At the EAM (force field) level, CuAg [No. 166] shows an elastic tensor component C44 of 31.66 GPa, a maximum zone-centre vibrational frequency of the computational cell of 210.3 cm^-1, a Poisson's ratio νH in the Hill approximation of 0.364, an aggregate compressional wave velocity VP of 4.101 km/s, a transverse acoustic velocity vT in polycrystalline form of 1.898 km/s and a ΘD (elastic) of 258.4 K.

At the PET-OMat-S (machine-learned potential) level, Co3MoNb4 [No. 123] shows an elastic tensor component C44 of 54.60 GPa, a maximum zone-centre vibrational frequency of the computational cell of 243.9 cm^-1, a Poisson's ratio νH in the Hill approximation of 0.363, an aggregate compressional wave velocity VP of 5.265 km/s, a transverse acoustic velocity vT in polycrystalline form of 2.445 km/s and a ΘD (elastic) of 329.9 K.

At the DFT-PBEsol level, Ir2NbTiSiGe [No. 187] (SL with (m, n) = (2, 2)) shows an elastic tensor component C44 of 80.57 GPa, a Poisson's ratio νH in the Hill approximation of 0.320, an aggregate compressional wave velocity VP of 5.543 km/s, a transverse acoustic velocity vT in polycrystalline form of 2.854 km/s and a ΘD (elastic) of 388.7 K.

According to PET-MAD-S 1.6 (machine-learned potential), ZnAuPt2 [No. 123] has an elastic tensor component C44 of 87.86 GPa, a maximum zone-centre vibrational frequency of the computational cell of 182.8 cm^-1, a Poisson's ratio νH in the Hill approximation of 0.342, an aggregate compressional wave velocity VP of 3.855 km/s, a transverse acoustic velocity vT in polycrystalline form of 1.891 km/s and a ΘD (elastic) of 254.2 K.

According to MACE-MPA-0 (machine-learned potential), WNbB4 [No. 166] (SL with (m, n) = (2, 2)) has an elastic tensor component C44 of 185.6 GPa, a Poisson's ratio νH in the Hill approximation of 0.242, an aggregate compressional wave velocity VP of 7.918 km/s, a transverse acoustic velocity vT in polycrystalline form of 4.619 km/s and a ΘD (elastic) of 716.7 K.

According to PET-OMat-S (machine-learned potential), InPdCoTi [No. 129] has an elastic tensor component C44 of 71.97 GPa, a maximum zone-centre vibrational frequency of the computational cell of 229.3 cm^-1, a Poisson's ratio νH in the Hill approximation of 0.356, an aggregate compressional wave velocity VP of 4.731 km/s, a transverse acoustic velocity vT in polycrystalline form of 2.239 km/s and a ΘD (elastic) of 301.8 K.

According to DFT-r2SCAN, wurtzite CdSe [P63mc] has an elastic tensor component C44 of 12.83 GPa, a Poisson's ratio νH in the Hill approximation of 0.370, an aggregate compressional wave velocity VP of 3.614 km/s, a transverse acoustic velocity vT in polycrystalline form of 1.643 km/s and a ΘD (elastic) of 179.6 K. In the lab, it shows a C44 of 13.2 GPa (at room temperature, on a single crystal), a Poisson's ratio of 0.37, a longitudinal speed of sound of 3.57 km/s (single crystal, low temperature, resonant Brillouin scattering), a transverse speed of sound of 1540 m/s (hexagonal, class 6mm, piezoelectrically stiffened shear mode v4D) and a Debye temperature of 181 K.

According to PET-OMAD-S+D3(BJ) (machine-learned potential), LuHBr2 [No. 194] has an elastic tensor component C44 of 7.71 GPa and a Poisson's ratio νH in the Hill approximation of 0.249.

At the MACE-MPA-0 (machine-learned potential) level, Ni2PdFe [No. 123] shows an elastic tensor component C44 of 123.5 GPa, a Poisson's ratio νH in the Hill approximation of 0.291, an aggregate compressional wave velocity VP of 5.741 km/s, a transverse acoustic velocity vT in polycrystalline form of 3.117 km/s and a ΘD (elastic) of 446.4 K.

At the PET-OMat-S (machine-learned potential) level, Ni4Co3Mo [No. 139] shows an elastic tensor component C44 of 135.0 GPa, a Poisson's ratio νH in the Hill approximation of 0.297, an aggregate compressional wave velocity VP of 6.063 km/s, a transverse acoustic velocity vT in polycrystalline form of 3.256 km/s and a ΘD (elastic) of 482.4 K.

According to SevenNet-0 (machine-learned potential), RhZr3Hf2 [No. 166] has an elastic tensor component C44 of 15.78 GPa, a maximum zone-centre vibrational frequency of the computational cell of 210.6 cm^-1, a Poisson's ratio νH in the Hill approximation of 0.433, an aggregate compressional wave velocity VP of 3.675 km/s, a transverse acoustic velocity vT in polycrystalline form of 1.259 km/s and a ΘD (elastic) of 153.3 K.

According to PET-MAD-S 1.6 (machine-learned potential), InAuCuZr3 [No. 123] (SL with (m, n) = (1, 1)) has an elastic tensor component C44 of 62.59 GPa, a Poisson's ratio νH in the Hill approximation of 0.351, an aggregate compressional wave velocity VP of 3.911 km/s, a transverse acoustic velocity vT in polycrystalline form of 1.875 km/s and a ΘD (elastic) of 233.0 K.

At the EAM (force field) level, PtNiCo6 [No. 123] (SL with (m, n) = (1, 1)) shows an elastic tensor component C44 of 100.3 GPa, a Poisson's ratio νH in the Hill approximation of 0.352, an aggregate compressional wave velocity VP of 4.881 km/s, a transverse acoustic velocity vT in polycrystalline form of 2.330 km/s and a ΘD (elastic) of 345.1 K.

At the PET-OMat-S (machine-learned potential) level, Sc3C [No. 166] shows an elastic tensor component C44 of 13.12 GPa, a Poisson's ratio νH in the Hill approximation of 0.298, an aggregate compressional wave velocity VP of 5.850 km/s, a transverse acoustic velocity vT in polycrystalline form of 3.139 km/s and a ΘD (elastic) of 385.7 K.

According to MACE-MPA-0 (machine-learned potential), NbCu2Al [P4/mmm] has an elastic tensor component C44 of 103.5 GPa, a maximum zone-centre vibrational frequency of the computational cell of 269.7 cm^-1, a Poisson's ratio νH in the Hill approximation of 0.315, an aggregate compressional wave velocity VP of 5.529 km/s, a transverse acoustic velocity vT in polycrystalline form of 2.876 km/s and a ΘD (elastic) of 398.7 K.

At the PET-OMat-S (machine-learned potential) level, Ti4PtRh2 [No. 166] shows an elastic tensor component C44 of 12.84 GPa, a maximum zone-centre vibrational frequency of the computational cell of 247.5 cm^-1, a Poisson's ratio νH in the Hill approximation of 0.417, an aggregate compressional wave velocity VP of 4.777 km/s, a transverse acoustic velocity vT in polycrystalline form of 1.798 km/s and a ΘD (elastic) of 238.9 K.